Crystal & Symmetry & Method & Elastic constant C33 [GPa] & Elastic constant C44 [GPa] & Elastic constant C66 [GPa] & measured \\
\hline
HoVO4 & I41/amd & rVV10 & 302 & 45.6 & 17.9 & C33 = 310.5 GPa, C44 = 48.5 GPa, C66 = 16.1 GPa \\
rock-salt yttrium antimonide & - & MS2 & 156 & 23.3 & 23.3 & - \\
CaZn$_{2}$ & Imma & HSEsol & 72.9 & 23.8 & 19.0 & - \\
palladium & - & r2SCAN+D3 & 251 & 84.2 & 84.2 & C44 = 72 GPa (single crystal) \\
α-beryllium hydride & Ibam & vdW-DF2 & 87.1 & 34.9 & 21.9 & - \\
wurtzite BeO & P63mc & r2SCAN+rVV10 & 506 & 149 & 169 & C33 = 492 GPa (bromellite), C44 = 147.7 GPa (single crystal, 300 K), C66 = 167 GPa (from X-ray data) \\
yttrium hexaboride & Pm$\bar{3}$m & HSEsol & 496 & 33.9 & 33.9 & - \\
α-Mg3Bi2 & P-3m1 & SCAN & 73.8 & 14.9 & 16.3 & - \\
Bi$_{2}$Ge$_{3}$O$_{9}$ & P6$_{3}$/m & r²SCAN & 74.1 & 29.5 & 46.8 & - \\
rutile-type cobalt(II) fluoride & - & r2SCAN+D4 & 212 & 37.5 & 93.4 & - \\
holmium manganite & P6$_{3}$cm & LDA & 378 & 99.1 & 61.6 & - \\
alpha-lithium iridate & - & r2SCAN0 & 195 & 52.8 & 68.1 & - \\
TiFe & Pm-3m & optB86b-vdW & 403 & 76.8 & 76.8 & C44 = 74.9 GPa (B2 (CsCl type), ultrasonic resonance and velocity) \\
NaCl-type yttrium monosulfide & - & r2SCAN+D4 & 251 & 26.8 & 26.8 & C44 = 30 GPa \\
eulytite (bismuth orthosilicate) & - & optB86b-vdW & 146 & 50.0 & 50.0 & - \\
rutile MnF2 & P42/mnm & LAK & 177 & 26.6 & 74.2 & C33 = 167.6 GPa (rutile, single crystal, resonance frequency), C44 = 30 GPa (rutile, single crystal, ultrasonic light diffraction), C66 = 74.42 GPa (single crystal, 200 K, ultrasonic velocity) \\
Ti$_{2}$GeC MAX phase & - & MS2 & 318 & 131 & 116 & - \\
hcp erbium & - & rVV10 & 93.3 & 28.6 & 29.5 & C33 = 85.54 GPa (hexagonal, single crystal, 298 K), C44 = 27.53 GPa (hcp, 300 K) \\
andradite garnet Ca$_{3}$Fe$_{2}$Si$_{3}$O$_{12}$ & - & rVV10 & 253 & 72.7 & 72.7 & C44 = 85 GPa (andradite, garnet, single crystal, 298 K, 96 mol% andradite) \\
tetragonal zinc fluoride & - & optB88-vdW & 188 & 34.0 & 79.5 & C33 = 192.2 GPa, C44 = 39.5 GPa, C66 = 80.7 GPa \\
ErPdSb & F$\bar{4}$3m & GGA-PBEsol & 164 & 54.3 & 54.3 & - \\
CeB6 & Pm-3m & optB86b-vdW & 486 & 76.5 & 76.5 & C44 = 81 GPa (experiment of Lüthi et al. 1984) \\
rock-salt hafnium carbide & Fm$\bar{3}$m & BLYP & 451 & 169 & 169 & C44 = 180 GPa (B1 NaCl, 298 K) \\
α-PbAlO(BO$_{3}$) & - & optB88-vdW & 155 & 88.2 & 54.6 & - \\
spinel manganese ferrite & Fd$\bar{3}$m & vdW-DF-cx & 203 & 63.4 & 63.4 & - \\
sillenite bismuth silicon oxide & - & vdW-DF2 & 101 & 19.3 & 19.3 & C44 = 24.7 GPa (cubic, single crystal, 298 K) \\
pyrochlore-type lanthanum zirconate & - & revPBE+D3 & 266 & 87.4 & 87.4 & - \\
β-FeB & Pnma & vdW-DF2 & 426 & 176 & 151 & - \\
HgIn2Te4 & I-42m & HSE06+D3 & 46.1 & 22.7 & 29.7 & C33 = 44.7 GPa (defect stannite, single crystal, 77 K or room temperature, ultrasonic pulse superposition), C44 = 21.4 GPa (defect stannite, single crystal, ultrasonic pulse superposition), C66 = 24.1 GPa (defect stannite, single crystal, 77 K or room temperature, ultrasonic pulse superposition) \\
gallium nitride & - & rVV10 & 348 & 87.4 & 104 & C33 = 398 GPa (wurtzite, single crystal, bulk), C44 = 105 GPa (single crystal, 300 K), C66 = 123 GPa \\
Y-124 & Cmmm & HSE06+D3 & 225 & 4.8 & 62.7 & - \\
indium nitride & - & r2SCAN+rVV10 & 229 & 49.8 & 55.5 & InN (P63mc): C33 = 265 GPa (film, grazing-incidence inelastic x-ray scattering), C44 = 55 GPa (film, grazing-incidence inelastic x-ray scattering), C66 = 58 GPa (film, grazing-incidence inelastic x-ray scattering) \\